Formula	Case	experimental value	Theory	Volume [Å³/atom]
rock-salt PbS	+3% (001) biaxial strain	unstrained PbS (Fm-3m): volume 26.15 Å³/atom (diffraction)	PBE	28.4